Computed values

Cd11WAs24 (C222, orthorhombic) by r2SCAN+rVV10 → volume 24.5 Å³ per atom
L12 GaFe3 by r2SCAN meta-GGA → volume 12.1 Å³ per atom [experiment: volume = 12.67 Å³/atom (diffraction)]
Ni2Ac2Cl (R-3m, rhombohedral) by r2SCAN+rVV10 → volume 25.2 Å³ per atom
double perovskite MoErSr2O6 by r2SCAN meta-GGA → volume 13.7 Å³ per atom
Ga2Ca3N4 (C2/c, monoclinic) by r2SCAN meta-GGA → volume 13.6 Å³ per atom
Ga2Sm5Te2 (Cmce, orthorhombic) by r2SCAN meta-GGA → volume 28.3 Å³ per atom
ordered BeSn0.875Si0.125As2 (I-4, tetragonal) by r2SCANh → volume 21.7 Å³ per atom
BiSn8Zn7As16 (I-4, tetragonal) by HSEsol → volume 25.7 Å³ per atom